Calculated properties

ceria (cerium dioxide), biaxially strained by -1% in the (001) plane
functional: RPBE
computed band gap E_g: 1.99 eV
measured: unstrained CeO2 (fluorite, Fm-3m): band gap 3.23 eV (diffuse reflectance)

HfGeO4 (Cmmm), +3.6% shear strain between [001] and [100]
functional: DFT-PBEsol
computed band gap E_g: 1.48 eV